Crystal & Symmetry & Case & experimental value & Functional & Result \\
\hline
ZnSiAsP & P-4, no. 81 & 2 + 2 superlattice & - & HSE06 & density 4.082 g/cm³; mean distance to the nearest neighbour 2.326 Å; lattice constant a 5.510 Å; lattice constant c 10.69 Å; mean distance from P to its 4 nearest neighbours 2.332 Å; mean distance from As to its 4 nearest neighbours 2.396 Å \\
Ti6InSn & Pmm2, no. 25 & 1 + 1 superlattice & - & MACE-MPA-0 (machine-learned potential) & bulk modulus 120 GPa \\
YSF & C2/m & - & YSF (P63/mmc): volume 19.75 Å³/atom (diffraction) & PET-MAD-S 1.6 (machine-learned potential) & volume 19.4 Å³/atom \\
Sc6AsPS4 & Pmmn, no. 59 & 2 + 2 superlattice & - & PET-OMat-S (machine-learned potential) & bulk modulus 94 GPa \\
CaMgSbI & - & sheet, two layers, turned 180°, I over Ca & - & HSEsol & calculated band gap 2.05 eV \\
Nb2V2CrMoAl2 & Pm, no. 6 & 1 + 1 superlattice & - & SevenNet-0 (machine-learned potential) & elastic Debye temperature 400.5 K \\
HgRu2P & Cmcm & - & - & PBEsol & density of states within about 0.4 eV of the Fermi level 0.691 states/eV per atom \\
LiTlBr2Cl2 & P21/m & 2 + 2 superlattice & - & PBEsol & calculated band gap 1.22 eV \\